Computed values

Calculations on Co4Ge2P7S3 (space group P1, #1) with r²SCAN yield a volume of 15.0 Å³ per atom.

Calculations on Li2SiO3 (lithium metasilicate) (space group Cmc2_1, #36) with r2SCANh yield a volume of 9.7 Å³ per atom. When Li2SiO3 (Cmc21) is measured, the volume is 9.83 Å³/atom (298 K, diffraction).